CuFeS2 (I-42d); r²SCAN0; θ_Debye 325 K; vs experimental value: Debye temperature = 294 K (chalcopyrite)
cubic GaAs; PBE+D3; C33 107 GPa; C44 54.7 GPa; C66 54.7 GPa; vs experimental value: C44 = 59.4 GPa (zinc blende)
CdSb-type ZnSb; r²SCANh; θ_Debye 274 K; vs experimental value: Debye temperature = 248 K (orthorhombic ZnSb, single crystal, calorimetric, heat capacity)
neighborite (NaMgF3); MS2; lattice parameter a 5.479 Å; cell length b 7.622 Å; cell length c 5.323 Å; vs experimental value: a = 5.486, b = 7.66, c = 5.354 Å (250 K, diffraction, on the paper's own axes)